Simulation summary

Calculations on HfSn<sub>3</sub>Se<sub>8</sub> (#164) with PBEsol+SOC yield a theoretical band gap of 0.00 eV.

With HSE06, we obtain for AgCu2Sn4 (R-3m) an energy of formation of 0.04 eV/atom.

With rev-vdW-DF2, we obtain for C10H10At2N2Pd (C2/m) (remark: doubtful: it includes the strain energy of another functional's geometry) an energy of formation of -0.05 eV/atom.

With r²SCAN, we obtain for Ga<sub>4</sub>SiC<sub>4</sub> (#186) (under biaxial strain of -0.75% in the (0001) plane) a volume of 11.8 Å³/atom.

With GFN1-xTB (tight binding), we obtain for TiSe<sub>2</sub> (#186) (at a pressure of 3 GPa) (remark: doubtful: it relaxed to a cell whose proportions differ from the given one's by over 8%) a theoretical band gap of 0.00 eV. In the lab, TiSe2 (P-3m1) at ambient pressure shows a band gap of 0.07 eV.

With PET-OMat-S (machine-learned potential), we obtain for PdAu<sub>2</sub> (#65) a volume of 17.0 Å³/atom.

With HSE06, we obtain for CuNiS<sub>2</sub> (#194) a theoretical band gap of 0.00 eV.

With PBEsol, we obtain for Mg2La3In (Cmmm) a volume of 29.7 Å³/atom.